compound & symmetry & measured & functional & result \\
\hline
monoclinic CuPtCl$_{4}$ (copper platinum chloride) & C2/c & - & r2SCAN+rVV10 & valence-band separation E$_{v1}$ − E$_{v2}$ within the VBM spin channel 0.06 eV \\
monoclinic BiSnSe$_{3}$ (bismuth tin selenide) & P2$_{1}$/m & - & r2SCAN+rVV10 & CIELAB lightness L* 69; CIELAB red-green coordinate a* 0.00; CIELAB yellow-blue coordinate b* -6; C*$_{ab}$ 6 \\
C13H17BrClNO2 & P21 & - & r2SCAN+rVV10 & E above hull 264 meV atom⁻¹; cohesive energy of the solid 4.52 eV atom⁻¹; mass per unit volume 1.65 g/cm3 \\
CuAlSeS & Cc & - & r2SCAN & average volume of copper atoms by Bader partitioning 14.5 Å^3; average volume of aluminum atoms by Bader partitioning 5.8 Å^3; average volume of selenium atoms by Bader partitioning 31.6 Å^3; average volume of sulfur atoms by Bader partitioning 27.7 Å^3 \\
monoclinic MgCd$_{2}$TeO$_{6}$ & P2$_{1}$/c & - & r2SCAN shifted to the HSE06 gap & photon energy hν at the 1 per micron onset of direct absorption 4.18 eV; theoretical absorption threshold measured from the band-gap energy 0.83 eV; photon energy hν at the 10 per micron onset of direct absorption 4.73 eV; direct absorption coefficient at 589 nm 0.00 per μm; limiting efficiency of a 0.5-micrometre-thick solar cell based on the direct absorption spectrum 0.1 % \\
Tl2CdBr2Cl2 & Ama2 & - & r2SCAN+rVV10 & CBM effective mass 1.10 m_e \\
rhombohedral Na$_{4}$LaSc$_{3}$Se$_{8}$ (sodium lanthanum scandium selenide) & R$\bar{3}$m & - & r2SCAN & average partial charge on sodium by Bader partitioning 0.86 e; average partial charge on lanthanum by Bader partitioning 1.81 e; average partial charge on scandium by Bader partitioning 1.83 e; average partial charge on selenium by Bader partitioning -1.34 e \\
Bi2MgO5 & P21/c & - & r2SCAN & CBM effective mass 1.80 m_e \\
rhombohedral Y$_{3}$Mg$_{2}$VS$_{8}$ (yttrium magnesium vanadium sulfide) & R$\bar{3}$m & - & r2SCAN & single-crystal elastic constant C11 110 GPa; single-crystal elastic constant C12 53.2 GPa; single-crystal elastic constant C13 44.1 GPa; single-crystal elastic constant C33 113 GPa; single-crystal elastic constant C44 23.3 GPa; single-crystal elastic constant C14 6.9 GPa \\
triclinic CsC$_{4}$O$_{3}$N$_{2}$H$_{4}$I & P$\bar{1}$ & volume 15.54 Å³/atom (293 K, diffraction) & r2SCAN & atomic volume 15.8 Å^3/atom \\
triclinic La$_{2}$CoO$_{5}$ (lanthanum cobalt oxide) & P1 & - & r2SCAN+U & effective hole mass at 5 degrees from the direction perpendicular to the a–c plane 2.7 m_e; hole eff. mass (5° from a) 6.8 m_e \\
Mn2Hg5 & P4/mbm & ordered moment 4.5 μB (tetragonal, for Mn, 4.2 K) & r2SCAN & maximum spin moment within an atomic sphere 4.28 μ_B; relative energy of the lowest-lying non-altermagnetic spin structure (lowest altermagnet taken as zero) -36 meV per magnetic atom \\